Computed values

BaAgZn6 in P4/mmm by HISS+SOC => volume 21.3 Å³ per atom
SrPt$_3$Al$_2$ in #191 by GGA-PBEsol => volume 18.0 Å³ per atom [lab value: volume 18.02 Å³/atom (293 K, diffraction)]
TiPtCu$_2$ in #139 by SCAN (remark: doubtful: it includes the strain energy of another functional's geometry) => formation energy -0.56 eV per atom
Nb$_6$Pt$_3$CuNi$_2$ in #12, pressure: 5 GPa by r²SCAN => longest distance from Ni to its first shell of neighbours 2.787 Å, change in volume -2.154 %
Co2MoSi3 in P-4m2 by HISS+SOC => volume 13.0 Å³ per atom
MnAu5 in P-62m, at 9 GPa by PBEsol+DMFT => largest lasting moment of a d shell in the paramagnet 3.851 μB, largest instantaneous moment of a d shell 3.935 μB
CuPN2 in I-42d by PET-OMat-S+D3(BJ) (machine-learned potential) => volume 9.5 Å³ per atom
Zr$_3$NiO in #63, +1% (001) biaxial strain by r²SCAN (remark: without LO-TO splitting) => highest zone-center phonon frequency 403 cm⁻¹
LiO in #136, pressure: 20 GPa by GGA-PBEsol => volume 7.1 Å³ per atom [lab value: LiO (P63/mmc) at ambient pressure: volume 8.47 Å³/atom (diffraction)]
Nb$_3$Cu in #223 by PET-OMAD-S (machine-learned potential) => formation energy 0.09 eV per atom
LiNa$_2$BiCl$_6$ in #146 by GGA-PBEsol (remark: doubtful) => mean electron effective mass 1.82 electron masses
CaPdZn in #74 by PET-OMat-S (machine-learned potential) => lowest optical phonon at the zone centre (negative if imaginary) 78.60 cm⁻¹